DFT results

With r²SCAN+rVV10, we obtain for CuMnSb (F-43m) (remark: not the ground state) a calculated band gap of 0.00 eV. Experimentally, CuMnSb (F-43m) has a band gap of 0 eV (a metal, no gap).